DFT results

Q: What does PET-OMat-S (machine-learned potential) give for TiPtNi2Si4 (#6) (uniaxial [001] strain of +0.75%) (remark: doubtful: it relaxed to a cell whose proportions differ from the given one's by over 8%)?
A: The strain energy Es is 0.223 meV atom⁻¹ and the σ (uniaxial, tension positive) is 0.728 GPa.

Task: estimate the MACE-MPA-0 (machine-learned potential) result for ZrPtNi2Si4 (#6).
Answer: V/N 14.7 Å3/atom

Task: estimate the PBEsol result for TiNbN2 (#123) (uniaxial [001] strain of -0.8%).
Answer: strain averaged over the two transverse directions 0.152 %

Q: What does rev-vdW-DF2 give for CdCuO2 (#123)?
A: The avg. Fermi velocity vF is 6.117 10⁵ m/s.

Q: What does EAM (force field) give for TiW2Ta2 (#8) (uniaxial [001] strain of -3.6%)?
A: The strain energy Es is 22.32 meV atom⁻¹ and the σ (uniaxial, tension positive) is -12.28 GPa.

Q: What does r2SCAN+rVV10 give for Y3BiO4Se2 (#38) ((010)-plane biaxial strain: +1%, cell clamped out of plane)?
A: The strain energy Es is 1.850 meV atom⁻¹ and the average of the two in-plane principal stresses (tension taken as positive) is 2.025 GPa.

Q: What does PBE give for VN (#194)?
A: The formation energy is -1.08 eV atom⁻¹.
In the lab, VN (Fm-3m) shows a formation enthalpy of -217.2 kJ/mol, or -1.126 eV/atom (298 K).

Q: What does PBE give for α-GeTe (#160)?
A: The V/N is 28.1 Å3/atom.
As measured, GeTe (Fm-3m) has a volume of 27.16 Å³/atom (diffraction).

Q: What does PET-OMat-S (machine-learned potential) give for Ag2Mn2AsSb (P4mm)?
A: The Hill shear modulus is 13.06 GPa, the Young's modulus (Voigt–Reuss–Hill average) is 36.85 GPa, the elastic stiffness c11 is 83.78 GPa, the elastic stiffness c12 is 57.06 GPa, the elastic stiffness c13 is 61.02 GPa and the elastic stiffness c33 is 92.40 GPa.

Q: What does PET-OMAD-S (machine-learned potential) give for ZrSi2N4 (P21/m)?
A: The formation energy is -1.24 eV atom⁻¹.

Task: estimate the SevenNet-l3i5 (machine-learned potential) result for Cd4SSe3 (P4/mmm).
Answer: V/N 23.1 Å3/atom

Q: What does PBEsol give for Sr2CuTeO6 (I4/m)?
A: The formation energy is -1.87 eV atom⁻¹.

Q: What does PBEsol give for CuGaS2 (#156) (under biaxial strain of -1% in the (0001) plane)?
A: The strain energy Es is 2.298 meV atom⁻¹.

Q: What does GFN1-xTB (tight binding) give for ZrTi3O8 (#8) (under biaxial strain of +1.6% in the (100) plane)?
A: The V/N is 11.5 Å3/atom.

Task: estimate the PBEsol result for K2Na2OI2 (#139) (under biaxial strain of +1.2% in the (001) plane).
Answer: cell length a 5.275 Å, c-axis length 15.41 Å, density ρ 3.051 g/cm3, mean nearest-neighbor separation 2.586 Å, shortest center-to-vertex distance in the Na coordination polyhedron 2.218 Å and longest Na bond length in the first coordination shell 2.218 Å

Task: estimate the r2SCAN0 result for Y2InGaO6 (#187).
Answer: calculated minimum vertical band gap 5.346 eV